At the PBEsol level, a (11-20) slab of Sc2O3 (scandium oxide) [R3m] (6.8 Å thin film) shows a calculated smallest direct gap of 3.220 eV. Experimentally, bulk Sc2O3 (cubic, Ia-3) has a band gap of 6.0 eV.
According to HSE06@PBE, Li2CaSiO4 (lithium calcium silicate) [I-42m] has a calculated smallest direct gap of 7.725 eV.
According to PBE, the (001) Al4GeO8 surface [C2/m] (22.8 Å thin film) has a calculated smallest direct gap of 1.966 eV.
According to PBE0@PBE, the (010) SnSi2Ge3 surface [Imm2] (slab thickness 18.2 Å, H-passivated) has a calculated smallest direct gap of 1.744 eV.
At the HSE06 level, the (100) CuNbO3 surface [C2/m] (7.6 Å thin film) shows a calculated smallest direct gap of 2.701 eV. Experiment gives bulk CuNbO3 (Pc) a band gap of 1.57 eV (powder, diffuse reflectance).
According to LDA, the (110) rock-salt sodium bromide surface [Fm-3m] (4.2 Å thin film) has a calculated smallest direct gap of 3.778 eV. Experimentally, bulk NaBr (Fm-3m) has a band gap of 7.1 eV.
At the PBEsol level, Sr4CuCoN4 [C2/m] (remark: doubtful: the gap is so narrow that the bands may be crossed or inverted) shows a calculated smallest direct gap of 0.142 eV.
At the r²SCAN level, GeSiO4 [P21/c] shows a calculated smallest direct gap of 3.376 eV.
At the WC level, a freestanding sheet of WSSe [P-3m1] (thickness of 2 layers) shows a calculated smallest direct gap of 1.739 eV. Measurements on WSSe (alloy, P63/mmc) find an optical gap of 1.77 eV (1 layer, micro-photoluminescence peak).
According to HSE06, the (100) surface of TiO2(B) [C2/m] (11.7 Å film) has a calculated smallest direct gap of 4.503 eV. In experiments on bulk TiO2 (anatase, I41/amd), the smallest direct gap is 3.5 eV.
At the HSE06@PBE level, the (11-20) Ga2AlAs3 surface [P3m1] (10.0 Å thin film) shows a calculated smallest direct gap of 1.849 eV.
According to PBE, the (110) zinc-blende SiGe surface (slab thickness 4.0 Å, H-passivated) has a calculated smallest direct gap of 2.152 eV.
According to PBEsol, the (11-20) Cs4CdAsP surface [R3m] (15.5 Å thin film) has a calculated smallest direct gap of 0.569 eV.
At the HSE03 level, HfTiO4 (hafnium titanate) [I-4m2] shows a calculated smallest direct gap of 3.733 eV.
According to HSE06@PBE, the (010) GeSnO4 surface [Cmmm] (9.8 Å thin film) has a calculated smallest direct gap of 2.500 eV.
At the PBE level, a (101) slab of Bi2O2Se (bismuth oxyselenide) [I4/mmm] (3.7 Å thin film) shows a calculated smallest direct gap of 1.919 eV.
According to PBE, BP (boron phosphide) [R-3m] has a calculated smallest direct gap of 2.426 eV. Measurements on BP (F-43m) find a smallest direct gap of 4.25 eV (film, photo- and electroreflectance).
According to PBE0@PBE, the (010) In2AlGaP4 surface [Cm] (8.1 Å thin film) has a calculated smallest direct gap of 3.071 eV.
According to SCAN, CaC2 (calcium carbide) [I4/mmm] has a calculated smallest direct gap of 2.722 eV.
According to HSE06+D3(BJ), the (10-10) surface of wurtzite InAs [P63mc] (14.9 Å film) has a calculated smallest direct gap of 1.034 eV. Measurements on InAs (wurtzite, P63mc) find a band gap of 0.44 eV (nanostructure, 300 K, polarized photocurrent spectroscopy).
At the HSE06@PBE level, the (11-20) Rb2PtC2 surface [P-3m1] (5.5 Å thin film) shows a calculated smallest direct gap of 1.838 eV.
According to HSE06@PBE, a freestanding sheet of 3R-molybdenum disulfide (thickness of 2 layers) has a calculated smallest direct gap of 2.218 eV.
According to BLYP, a (010) slab of Au2O3 (gold(III) oxide) [Fdd2] (6.4 Å thin film) has a calculated smallest direct gap of 0.218 eV.
According to PBE0@PBE, Cs2SnI6 (cesium tin(IV) iodide) [Fm-3m] has a calculated smallest direct gap of 1.698 eV.
At the HSE06 level, the (11-20) surface of Pb3S2Se [P-3m1] (8.4 Å film) shows a calculated smallest direct gap of 1.886 eV.
At the HSE06@PBE level, the (11-20) Ga3P2As surface [P3m1] (5.9 Å thin film) shows a calculated smallest direct gap of 1.353 eV.
At the PBE0@PBE level, a freestanding sheet of 3R-molybdenum ditelluride (thickness of 4 layers) shows a calculated smallest direct gap of 1.968 eV. As measured, MoTe2 (P63/mmc) has a smallest direct gap of 1.06 eV (roughly, as the A exciton's energy, at an unstated temperature, by spectroscopic ellipsometry, on exfoliated multilayer flakes).
According to HSEsol, a (100) film of PaSb2 (about 9 Å thick) has a calculated smallest direct gap of 0.292 eV.
At the HSE06@PBE level, the (10-10) 2H-gallium phosphide surface (13.3 Å thin film) shows a calculated smallest direct gap of 2.215 eV. Experimentally, GaP (P63mc) has a band gap of 2.19 eV (nanostructure, film, 10 K, photoluminescence excitation).
According to PBEsol, a (10-11) slab of ecandrewsite (zinc metatitanate) (8.4 Å thin film) has a calculated smallest direct gap of 2.775 eV. In experiments on bulk ZnTiO3 (R-3), the band gap is 3.1 eV.
According to LDA, alpha-Hg2MoO4 [C2/c] has a calculated smallest direct gap of 1.760 eV.
According to HSE06, a (110) slab of InN (indium nitride) [F-43m] (14.1 Å thin film) has a calculated smallest direct gap of 0.956 eV. As measured, bulk InN (zincblende, F-43m) has a band gap of 0.61 eV (direct).